O6 Pb1 Sr1 Ti2 [No. 123], -2% (001) biaxial strain by r2SCAN+rVV10 → theoretical smallest direct gap 2.345 eV
Al1 Cr4 N3 [No. 194] by PET-OMat-S (machine-learned potential) → B_0 199 GPa
Fe1 Ni1 Re1 Ti1 [No. 99] by PBEsol → net magnetic moment μ 0.31 μ_B/atom
MgZn3S2Se2 [P3m1] by PBEsol → theoretical band gap 1.48 eV
Co1 Ge2 Ni1 [No. 26], under +3.38% shear between [100] and [010] by LDA → electronic density of states near the Fermi level (within about 0.2 eV) 0.389 states/eV per atom
ordered Zr₀.₂₅Ti₀.₇₅O₂ [No. 21], -2.4% (100) biaxial strain by rigid-ion Morse (force field) → volume per atom 11.8 Å3/atom
Co1 Cu2 [No. 225] by PBEsol → net magnetic moment μ 0.56 μ_B/atom
As2 Mg1 Sn1 [No. 160] by SevenNet-0 (machine-learned potential) → elastic constant C44 9.32 GPa, VRH Poisson's ratio 0.354, longitudinal wave velocity of the polycrystalline aggregate 3.666 km s⁻¹, polycrystalline transverse sound velocity 1.741 km s⁻¹, θ_D from elastic constants 190.0 K
Hf3 Nb1 S8 [No. 115] by SevenNet-l3i5 (machine-learned potential) → volume per atom 20.4 Å3/atom
In2AlGaO6 [R3], -2% biaxial strain in the (0001) plane by PBE (remark: doubtful) → hole eff. mass (directional harmonic avg.) 1.572 m₀
La1 Na1 O6 Zr2 [No. 121] by PBE → effective mass of electrons 1.23 m₀
yttrium niobate (YNbO₄) [No. 4], -1% (001) biaxial strain by r2SCAN → effective mass of electrons 1.73 m₀
ordered Cd₀.₂₅Mg₀.₇₅S₀.₅Se₀.₅ [No. 156] by PET-OMAD-S (machine-learned potential) → shear modulus (VRH average) 13.94 GPa, Young's modulus (Voigt–Reuss–Hill average) 38.29 GPa, elastic constant C11 70.84 GPa, elastic constant C12 44.32 GPa, elastic constant C13 37.68 GPa, elastic constant C33 73.72 GPa
CsNaF2 [R-3m], +1% biaxial strain in the (0001) plane by revPBE (remark: doubtful) → hole eff. mass (directional harmonic avg.) 3.211 m₀
α-lithium aluminate, uniaxial strain ∥ [0001]: +1%, transverse dimensions constant by HSE06@PBE → theoretical smallest direct gap 8.309 eV
CuCo2CrO4 [C2/m], -1% biaxial strain in the (001) plane by PET-OMat-S (machine-learned potential) → ΔE vs. the undeformed cell 2.213 meV/atom, average in-plane stress (σ_xx + σ_yy)/2 (tensile > 0) -3.294 GPa
ordered AlAs₀.₅Sb₀.₅ [No. 8], Cm ordered phase, 61% dissimilar pairs by PBEsol → formation energy per atom -0.25 eV/atom
sodium thiophosphate (Na₃PS₄) [No. 217], uniaxial strain ε = +4.5% along [111] by PBEsol → volume per atom 20.8 Å3/atom; vs lab value: unstrained Na3PS4 (P-421c): volume 21.44 Å³/atom (300 K, diffraction)
Hf1 O7 Ru1 Sr3 [No. 107], +1.6% biaxial strain in (001), no Poisson relaxation by PBE → spin polarization near the Fermi level -52.91 %, largest single-site spin moment (m_max) 1.516 μ_B, average in-plane stress (σ_xx + σ_yy)/2 (tensile > 0) 4.769 GPa
HfZrN2 [P4/mmm] by PBEsol → unit cell dimension a 3.200 angstrom, unit-cell parameter c 4.531 angstrom, calculated density 10.66 g/cc, mean nearest-neighbour distance 2.263 angstrom
Hf1 O4 Sn1 [No. 13] by PBEsol → theoretical band gap 3.36 eV
Ba2 O6 Sc1 Ta1 [No. 25], -3% biaxial strain in (010), no Poisson relaxation by LAK → theoretical band gap 1.66 eV; vs lab value: unstrained Ba2 O6 Sc1 Ta1 (Fm-3m): band gap 4.66 eV (powder, diffuse reflectance)
Bi1 Ga1 Mn2 Pt2 [No. 160], NSP calculation by SCAN (remark: doubtful: it includes the strain energy of another functional's geometry) → E − E_FM (FM-initialized reference) 2372 meV per Mn atom
B2 Gd3 Pt7 [No. 166] by PBE+U → formation energy per atom -0.89 eV/atom
rocksalt thallium bromide by PBE → calculated density 6.110 g/cc, mean nearest-neighbour distance 3.380 angstrom, unit cell dimension a 6.761 angstrom, mean bond length between the Br site and its 6 nearest neighbours 3.380 angstrom; vs lab value: TlBr (Fm-3m): a = 6.56 Å (film); TlBr (Pm-3m): density 7.6 g/cm³
ordered InSe₀.₇₅S₀.₂₅ [No. 8] by r2SCAN+rVV10 → effective mass of electrons 0.13 m₀
ordered Ga₀.₅Al₀.₅BN₂ [No. 8], uniaxial strain ε = +3% along [001] by GW (G0W0 from PBEsol) → theoretical smallest direct gap 5.195 eV
H3 Li1 Pb1 [No. 221] by WC → electronic density of states near the Fermi level (within about 0.2 eV) 0.138 states/eV per atom
Sb1 Te4 V1 [No. 187] by r2SCAN → net magnetic moment μ 0.18 μ_B/atom
Ni1 Pt1 Ru6 [No. 187] by MACE-MPA-0 (machine-learned potential) → volume per atom 13.7 Å3/atom
Na2Sb2TeSe3 [Pm], -1% biaxial strain in the (001) plane by PBEsol (remark: doubtful) → static ε_r 51.9
Ga1 Ge2 Sb1 Te5 [No. 156], +1.2% (0001) biaxial strain by RPBE → theoretical band gap 0.00 eV